Formula, Symmetry, Method, Remark, Theoretical band gap [eV], experiment
TlI3, Pnma, HSE, -, 2.2, -
ilmenite-type TiSnO3, R-3, G0W0 with spin-orbit coupling, -, 2.9, "band gap 1.82 eV (powder, diffuse reflectance)"
orthorhombic SrNaPO4, Pnma, r2SCAN+rVV10, -, 5.1, -
Nd2Ti2O5Se2, I4/mmm, HSE, 4f levels left out, 1.3, -
Tl2SeO4, Pnma, HSE, -, 4.5, -
tetragonal BaAl2Te4 (barium aluminum telluride), P4/nbm, G0W0 with spin-orbit coupling, -, 2.6, -
rhombohedral Zr3GeO7, R3m, r²SCAN, -, 3.2, -
Na2ZnSnS4, I-4, DD-r2SCANH with spin-orbit coupling, -, 4.0, band gap 3.1 eV (tetragonal)
orthorhombic Li4BH4Cl3, Cmc2_1, HSE, -, 7.7, -
Ag2Cd5In4Se12, I222, HSE, -, 1.4, -
rhombohedral Pb2Si2PoO8, R-3m, r2SCAN+rVV10, -, 2.5, -
tetragonal NdSrON, P4/mmm, HSE, 4f levels left out, 1.1, -